Zr$_{4}$ON$_{3}$ [Pm-3m, no. 221]
functional: r²SCAN
average volume per atom: 12.0 Å³/atom

AuGe16F31 [Pm]
functional: r2SCAN+rVV10
average volume per atom: 15.7 Å³/atom

ThMgSbN [P6$_{3}$mc, no. 186]
functional: r²SCAN
average volume per atom: 22.7 Å³/atom

CuGe$_{10}$MoTe$_{8}$Se$_{4}$ [P3m1, no. 156]
functional: r2SCAN+rVV10
average volume per atom: 25.3 Å³/atom

GaAl3O6 [R3]
functional: HSEsol
average volume per atom: 8.6 Å³/atom

InPaO$_{3}$ [R3m, no. 160]
functional: r2SCAN+rVV10
average volume per atom: 16.4 Å³/atom

Hf$_{3}$Zn$_{3}$N [Fd-3m, no. 227]
functional: r2SCAN+rVV10
average volume per atom: 15.0 Å³/atom

corundum-type Mg4Ta2O9 [P-3c1]
functional: r²SCAN
average volume per atom: 10.8 Å³/atom
observed: volume = 10.82 Å³/atom (diffraction)

AlSiCN [P3m1, no. 156]
functional: r²SCAN
average volume per atom: 10.4 Å³/atom

Tl$_{9}$GaTi$_{3}$O$_{12}$ [Pm, no. 6]
functional: r²SCAN
average volume per atom: 19.4 Å³/atom

BiAlTeO6 [P-31c]
functional: HSEsol
average volume per atom: 12.2 Å³/atom

TiW2Au [P4/nmm], no spin
functional: r²SCAN
average volume per atom: 16.4 Å³/atom

LuRhO$_{3}$ perovskite
functional: r²SCAN
average volume per atom: 11.1 Å³/atom

Cs$_{6}$RbSiAs$_{7}$S$_{15}$ [P1, no. 1]
functional: r²SCAN
average volume per atom: 33.2 Å³/atom

Li$_{2}$Cr$_{2}$O$_{7}$ [P-3, no. 147]
functional: r2SCAN+rVV10
average volume per atom: 10.9 Å³/atom

Pt$_{2}$ZnAl$_{2}$Si [I-42d, no. 122]
functional: r²SCAN
average volume per atom: 16.7 Å³/atom